Computed values

With RPBE, we obtain for the (11-20) surface of In4NP2As [R3m] (8.1 Å film) an EA of 4.1 eV.

Calculations on the (11-20) surface of InGa2AsSb2 [P3m1] (4.4 Å film) with DFT (PBE) yield an EA of 3.8 eV.

Calculations on a sheet of Pb2SnO3 [P21/m] (2 layers) with DFT (LDA) yield an EA of 2.9 eV.

Calculations on a rhombohedral GeSnSSe(11-20) slab [R3m] (film thickness 8.0 Å) with DFT (r2SCAN) yield an EA of 3.8 eV.

With WC, we obtain for a rhombohedral SnGe4STe4(11-20) slab [R3m] (film thickness 6.3 Å) an EA of 4.2 eV.

Calculations on a tetragonal ZrTiO4(100) slab [I-4m2] (film thickness 5.9 Å) with DFT (PBEsol) yield an EA of 4.1 eV.

Calculations on a monoclinic BiNbO4(010) slab [P2/c] (film thickness 17.2 Å) with DFT (PBE) yield an EA of 4.5 eV.

Calculations on a trigonal MgZnSe2(11-20) slab [P3m1] (film thickness 4.1 Å) with HSE06@PBE yield an EA of 3.1 eV.

With DFT (PBEsol), we obtain for the (0001) surface of alpha-quartz GeO2 [P3221] (7.7 Å film) an EA of 5.8 eV.

With DFT (PBEsol), we obtain for a hexagonal MgS(10-10) slab [P6_3mc] (film thickness 6.9 Å) an EA of 3.2 eV.

Calculations on a 2D form of trigonal PtS2 [P-3m1] (2 monolayers) with DFT (r2SCAN) yield an EA of 4.8 eV.

Calculations on a 2D form of AlBN2 with r2SCAN+D4 yield an EA of 1.7 eV.

Calculations on a trigonal YScAlN3(11-20) slab [P3m1] (film thickness 8.0 Å) with DFT (PBE) yield an EA of 2.2 eV.

Calculations on a 2D form of WSe2 with HSE06+D3(BJ)-ATM yield an EA of 3.3 eV.

With PBE0@PBE, we obtain for a tetragonal Na3PSe4(001) slab [P-42_1c] (film thickness 11.2 Å) an EA of 3.3 eV.

Calculations on a rhombohedral Hg4ZnTe5(11-20) slab [R3m] (film thickness 9.1 Å) with DFT (PBEsol) yield an EA of 4.2 eV.

Calculations on a 2D form of ScSbTe3 with DFT (PBEsol) (remark: doubtful) yield an EA of 3.5 eV.

Calculations on a 2D form of trigonal HfSSe [P3m1] (1 monolayer) with PBE+D3(BJ) yield an EA of 5.0 eV.

With DFT (PBE), we obtain for a trigonal Sn2Si3C4Ge(11-20) slab [P3m1] (film thickness 6.9 Å) an EA of 4.4 eV.

Calculations on a rhombohedral Sc3InN4(11-20) slab [R-3m] (film thickness 6.5 Å) with DFT (PBE) yield an EA of 3.1 eV.

With DFT (PBEsol), we obtain for a (100) slab of stishovite (SiO2) (film thickness 12.6 Å) an EA of 3.9 eV. As measured, SiO2 (phase not stated) has an electron affinity of 0.9 eV.

Calculations on a 2D form of α-GeSe [Pnma] (3 monolayers) with r2SCAN+rVV10 yield an EA of 3.6 eV. Experiment gives GeSe (Pnma) an electron affinity of 4.27 eV (ionisation energy less the band gap).

Calculations on P_O in a sheet of SnO2 (4.17% P doping) with DFT (PBEsol) (remark: doubtful) yield an EA of 6.9 eV.

Calculations on a trigonal GaInAsBi(11-20) slab [P3m1] (film thickness 6.5 Å) with DFT (PBEsol) yield an EA of 4.1 eV.